Simulation summary

formula & space group & case & functional & remark & result & measured \\
\hline
FrTl2Cl3 & I4/mmm & (100) surface, 9.4 Å film & HSE06 & - & calculated lowest direct bandgap 4.403 eV & - \\
cobaltic chloride & P-31m, #162 & atomically thin sheet, 4 layers thick & r²SCAN & - & calculated lowest direct bandgap 1.674 eV & - \\
wurtzite-derived zinc titanium nitride & - & (0 1 0) facet, d_slab = 13.0 Å & HSE06 & - & calculated lowest direct bandgap 3.376 eV & - \\
Ga2AlN2As & Imm2, #44 & (1 0 0) facet, d_slab = 3.4 Å & PBEsol & doubtful: the gap is so narrow that the bands may be crossed or inverted & calculated lowest direct bandgap 0.052 eV & - \\
FeRhS4 & P21/c, #14 & (0 1 0) facet, d_slab = 11.0 Å & HSE06 & doubtful & calculated lowest direct bandgap 1.025 eV; largest on-site spin moment 1.154 Bohr magnetons & - \\
hafnium(IV) oxide & Pbcn, #60 & - & HSEsol+SOC & - & calculated lowest direct bandgap 6.343 eV & HfO2 (monoclinic, P21/c): smallest direct gap = 5.61 eV (powder, 300 K, diffuse reflectance) \\
Ac2S2Te & P-3m1, #164 & - & HSE06 & - & calculated lowest direct bandgap 3.385 eV; directionally averaged hole effective mass (harmonic mean) 0.515 m0 & - \\
Cd5SSe3Te & R3m, #160 & - & HSE12s & - & calculated lowest direct bandgap 0.849 eV; directionally averaged hole effective mass (harmonic mean) 0.331 m0 & - \\
W2Mo3S5Se5 & Cm & sheet, 2 layers & r²SCAN+rVV10 & - & calculated lowest direct bandgap 1.519 eV & - \\
KLiTlSb & R3m & (11-20) surface, 9.4 Å film & N12 & - & calculated lowest direct bandgap 0.653 eV & - \\
BiAlO3 & - & (100) slab, thickness ≈ 8 Å, indices referred to the ordered cell & HLE17 & - & calculated lowest direct bandgap 3.191 eV & - \\
AlB3N2P2 & Cm, #8 & atomically thin sheet, 1-layer slab & rev-vdW-DF2 & - & calculated lowest direct bandgap 2.358 eV & - \\
AgPbAsS3 & P21/c & (001) surface, 10.9 Å film & rev-vdW-DF2 & - & calculated lowest direct bandgap 1.655 eV & - \\
Ta3O7F & Cmmm, #65 & (0 1 0) facet, d_slab = 5.3 Å & HISS & - & calculated lowest direct bandgap 4.685 eV & - \\
MgCdTe2 & Pmc21 & (110) surface, 4.0 Å film & PBEsol & - & calculated lowest direct bandgap 2.273 eV & - \\
Tl2ZrBr6 & - & (001) film, about 12 Å thick (on the ordered crystal's own axes), with Cl for the outermost Br & HSE06 & - & calculated lowest direct bandgap 3.647 eV & - \\